formula  space group  case  functional  remark  result  experiment
OsGa  Pm$\bar{3}$m, cubic  nonmagnetic calculation  DFT (PBE)  -  density 15.26 g/cm³; cohesive energy 5.39 eV/atom; states at Fermi level 0.77 per eV per atom  -
boric oxide  Cc, monoclinic  -  DFT (r2SCAN)  -  energy of formation -2.50 eV per atom  B2O3 (phase not stated): formation enthalpy -1272.8 kJ/mol (298 K, crystalline)
MnPd2F6  Aea2  -  r2SCAN+U  -  energy above competing phases 24 meV/atom  -
FeScTiS$_4$  Imma, orthorhombic  -  DFT (r2SCAN)  -  volume 19.6 Å³ per atom  -
Cs2CuF4  I4/mmm  -  DFT (r2SCAN)  -  theoretical least direct gap 1.18 eV  -
ScRu2  P63/mmc  -  DFT (PBE)  -  bulk modulus 191 GPa  -
K$_2$Si$_5$S$_{11}$  P1, triclinic  gap: HSE06, wavelength: 589, thickness: 500  r2SCAN+rVV10 with independent particles and HSE06's gap, at 589 nm  -  refractive index at 589 nm, if that lies below the direct gap 2.29; birefringence at 589 nm, if that lies below the direct gap 0.045  -
Cs$_2$P$_4$O$_{11}$  P1, triclinic  -  DD-r2SCANH with spin-orbit coupling  -  excess of the least direct gap over the band gap by DD-r2SCANH 0.03 eV  -
Cs$_2$RbIrCl$_6$  Cmmm, orthorhombic  -  r2SCAN+rVV10  -  theoretical band gap 1.76 eV  -
AgAuS  Cmcm, orthorhombic  -  HSEsol  -  energy of formation -0.10 eV per atom  -
YInN2  Pna21  -  hybrid DFT (HSE06)  -  theoretical least direct gap 2.70 eV  -
Na$_2$AuF$_5$  Immm, orthorhombic  -  DFT (r2SCAN)  -  net moment 0.00 μB per atom  -
RbLuMg$_3$Se$_5$  P3m1, trigonal  -  G0W0@r2SCAN  -  least direct gap by G0W0 from r2SCAN 4.00 eV; excess of the least direct gap over the band gap by G0W0 from r2SCAN 0.00 eV  -
AuTlAs  Cmce, orthorhombic  -  r2SCAN+rVV10  -  energy of formation -0.05 eV per atom  -
SrCo$_{12}$B$_6$  R$\bar{3}$m, rhombohedral  -  DFT (r2SCAN)  -  energy of formation -0.17 eV per atom  -
LiBrO$_3$  Pnma, orthorhombic  -  DFT (r2SCAN)  -  volume 11.7 Å³ per atom  -
Cs$_3$Zn$_4$Sb$_5$O$_{18}$  P321, trigonal  compare: mixture  DFT (PBEsol)  -  volume in PBEsol 17.52 Å³ per atom; formation energy in PBEsol -1.542 eV per atom  -
CuVF7  P-1  -  r2SCAN+U  -  theoretical band gap 1.37 eV  -
stibivanite-2M (VSb$_2$O$_5$)  -  -  r2SCAN+U  -  net moment 0.00 μB per atom  -
Ca2Pd4GeAs  Pmn21  -  DFT (PBEsol)  -  energy of formation -0.82 eV per atom  -
K$_2$NaInBi$_2$  P$\bar{4}$m2, tetragonal  -  r2SCAN+rVV10  -  density 5.09 g/cm³; energy above competing phases 9 meV/atom; cohesive energy 2.29 eV/atom; states at Fermi level 0.03 per eV per atom  -
SrCuBi  P6$_3$/mmc, hexagonal  compare: mixture  RPBE  -  volume in RPBE 29.61 Å³ per atom; formation energy in RPBE -0.528 eV per atom  -
P$_3$N$_3$Br$_8$Cl$_2$  Cm, monoclinic  -  r2SCAN+D4  -  net moment 0.00 μB per atom  -
ordered Cs$_{0.5}$Na$_{0.5}$SrCl$_3$  Pmn2$_1$, orthorhombic  -  r2SCAN+rVV10  -  volume 31.1 Å³ per atom  -
ordered Cs$_{0.5}$Na$_{0.5}$Te  I4/mcm, tetragonal  -  hybrid DFT (HSE06)  -  theoretical band gap 1.43 eV  -
ilmenite-type CuVO3  R-3  -  hybrid DFT (HSE06)  -  theoretical band gap 1.43 eV  -
Th$_3$Co$_3$Sb$_4$  I$\bar{4}$3d, cubic  -  DFT (r2SCAN)  -  net moment 0.30 μB per atom  -
ordered CrSeBr$_{0.5}$Cl$_{0.5}$  Pmm2, orthorhombic  -  r2SCAN+rVV10  the magnetic order is undecided  largest atomic moment 2.89 μB; magnetisation 0.52 T; lead of parallel spins over the best other order 0.0 meV per magnetic atom  -
Ni2FeSbO6  R3  -  r2SCAN+U  -  energy of formation -1.51 eV per atom  -
scandium monotelluride  P6$_3$/mmc, hexagonal  -  DFT (PBE)  -  volume 25.5 Å³ per atom  volume 24.71 Å³/atom (293 K, diffraction)
Cs$_2$SrMgBi$_2$  Pmc2$_1$, orthorhombic  -  hybrid DFT (HSE06)  -  theoretical least direct gap 0.73 eV  -
Sm12Sc14Pt7  Fm-3  -  DFT (r2SCAN)  4f levels left out  theoretical band gap 0.00 eV  -